[revPBE] Heusler MnNi2Sn (Fm-3m), +2% uniaxial strain along [110]: magnetic moment = 0.99 μB/atom [measured: unstrained MnNi2Sn (Fm-3m): saturation moment per atom = 1.02 μB]
[DFT-PBEsol] YIn4N5 (C2/m) (remark: without LO-TO splitting): highest zone-center phonon = 560 cm-1
[rSCAN] ScTi3O4 (Cmmm): calculated band gap = 0.00 eV
[revPBE] SnSi2Ge3 (I-4m2): formation energy = 0.08 eV/atom
[MACE-MPA-0 (machine-learned potential)] InGaNSb (R3m), -1% biaxial strain in the (0001) plane: volume = 22.0 Å³/atom
[DFT-PBE] YbMg2Bi2 (P-3m1) (remark: 4f levels left out): calculated smallest direct gap = 0.356 eV [measured: band gap = 0.3 eV (powder, thermal gap from Arrhenius fit of intrinsic resistivity)]
[DFT-PBEsol] SiGe (P3m1): lattice constant a = 3.923 Å, lattice constant c = 9.606 Å, density = 3.919 g/cm³, mean distance to the nearest neighbour = 2.385 Å
[DFT-PBE] PbHfO3 (Amm2): density = 9.891 g/cm³, mean distance to the nearest neighbour = 2.118 Å, lattice constant a = 4.145 Å, lattice constant b = 5.869 Å, lattice constant c = 5.985 Å, shortest distance from Pb to another atom = 2.421 Å
[PBE+D3(BJ)] VSnS4 (P-3m1): density = 4.195 g/cm³, mean distance to the nearest neighbour = 2.471 Å, lattice constant a = 3.476 Å, lattice constant c = 11.27 Å, mean distance from the V site to its 6 nearest neighbours = 2.408 Å
[PET-OMAD-S (machine-learned potential)] WMo3 (Cmmm), -4.5% uniaxial strain along [010]: energy relative to the unstrained cell = 26.56 meV/atom, uniaxial stress, positive in tension = -12.30 GPa
[AM05] CuMnO2 (P-1), at 4.5 GPa: largest spin moment on one atom = 3.508 μB [measured: CuMnO2 (triclinic low-temperature crednerite (C-1 setting), P-1) at ambient pressure: ordered moment = 3.03 μB (for Mn, 4 K, neutron powder diffraction)]
[HSE06@PBE] Ge2SeTe (Cm), +0.75% uniaxial strain along [010]: calculated smallest direct gap = 0.953 eV